1. MgPd4Ag4 (space group I4/mmm), (110) biaxial strain, ε = +1.5%: r2SCAN calculated energy band gap 0.00 eV
2. Heusler TiCo2Sn, +3% biaxial strain parallel to (110), zero out-of-plane strain: PBEsol average nearest-neighbor distance ⟨dNN⟩ 2.622 Å, minimum first-shell distance around Ti 2.617 Å, longest Ti bond length in the first coordination shell 2.686 Å
3. BaPbTe2 (space group P4/mmm): PET-OMAD-S (machine-learned potential) (remark: without LO-TO splitting) top zone-centre optical mode 131 cm^-1
4. HfTa4MoSi4 (space group P4/m): BEEF-vdW near-Fermi-level density of states (DOS, window half-width ≈ 0.2 eV) 0.604 states/eV per atom
5. UFe2Si2 (space group I4/mmm), +2.25% biaxial strain in the (001) plane, other dimensions held: PBEsol (remark: without LO-TO splitting) top zone-centre optical mode 452 cm^-1
6. CoPt7 (space group Fm-3m), (001) biaxial strain, ε = +2%: HSE06 calculated energy band gap 0.00 eV
7. Zr2IrNiGe4 (space group Pm), +3% strain applied along the [001] axis: PBEsol V/N 17.0 Å^3/atom
8. cesium hexachlorocerate(IV) (space group Fm-3m): PBEsol V/N 32.7 Å^3/atom [experiment: Cs2CeCl6 (P-3m1): volume 32.48 Å³/atom (diffraction)]
9. Al7P2Bi3Sb2 (space group Cm): PET-MAD-S 1.6 (machine-learned potential) bulk elastic modulus 54 GPa
10. Li2PdIn (space group F-43m): PBEsol C44 43.68 GPa, Poisson's ratio (Voigt–Reuss–Hill average) 0.352
11. Sr2Au3AlGe4 (space group P-4m2), +0.8% strain applied along the [001] axis: r2SCAN V/N 21.2 Å^3/atom
12. Co3Au3Sn2 (space group Pm), with the lattice vectors of Co3Cu3Sn2: HISS calculated energy band gap 0.00 eV
13. L21 Ni2CuSn, +3% strain applied along the [110] axis: HSE03 V/N 13.1 Å^3/atom [experiment: unstrained Ni2CuSn (Fm-3m): volume 13.05 Å³/atom (diffraction)]
14. LiNaBi2Se4 (space group P2/m): PBEsol formation enthalpy -0.72 eV per atom
15. VSn2Pt2S10 (space group P-3m1), with the lattice vectors of VSn2Pt2Se10: TASK near-Fermi-level density of states (DOS, window half-width ≈ 0.4 eV) 0.223 states/eV per atom, degree of spin polarisation around EF 78.05 %, largest local magnetic moment (spin contribution) 1.920 μ_B
16. CaNiO2 (space group P4/mmm): WC largest local magnetic moment (spin contribution) 1.378 μ_B
17. Rb2Na3Br5 (space group C2/m): LDA calculated Eg^dir 3.617 eV
18. Ti3Pd4Si4 (space group Immm): r2SCAN Voigt–Reuss–Hill shear modulus 79.65 GPa, Hill-averaged Young's modulus 207.6 GPa, Poisson's ratio (Voigt–Reuss–Hill average) 0.303, longitudinal wave velocity of the polycrystalline aggregate 6.402 km/s, vt (polycrystal) 3.405 km/s, elastic Debye temperature θD 459.5 K
19. Ba5Ga5Sn (space group P-6m2), -1.2% biaxial strain in the (0001) plane: LDA near-Fermi-level density of states (DOS, window half-width ≈ 0.4 eV) 0.430 states/eV per atom
20. Mn5Ru (space group Amm2): PBEsol formation enthalpy -0.01 eV per atom
21. Sc3CoCu2Al3 (space group P-62m): AM05 formation enthalpy -0.46 eV per atom
22. Sc5In2N7 (space group C2/m), C2/m ordering, 33% unlike pairs: PET-OMAD-S (machine-learned potential) energy measured from that of the C2/m ordering with an unlike-pair fraction of 38% 2.366 meV/atom
23. C40 niobium disilicide (space group P6_222): PBEsol V/N 14.4 Å^3/atom [experiment: volume 14.60 Å³/atom (diffraction)]
24. fct CoPt, (001) biaxial strain, ε = +4.5%: LDA ⟨σ∥⟩ (tension positive) 12.82 GPa